In the lab, CrCl3 (P3212) shows a volume of 22.60 Å³/atom (diffraction). r²SCAN+U predicts that CrCl3 [C2/m] has a mean atomic volume of 23.7 Å³ per atom.